Ba2As2S5 (Pca21): calculated and measured properties

Volume: calculated: r2SCAN+rVV10 26.47 Å³/atom | lab: 26.64 Å³/atom (diffraction)
Band gap: calculated: hybrid DFT (HSE06) 2.01 eV; r2SCAN+rVV10 1.52 eV | lab: 2.02 eV (powder, diffuse reflectance)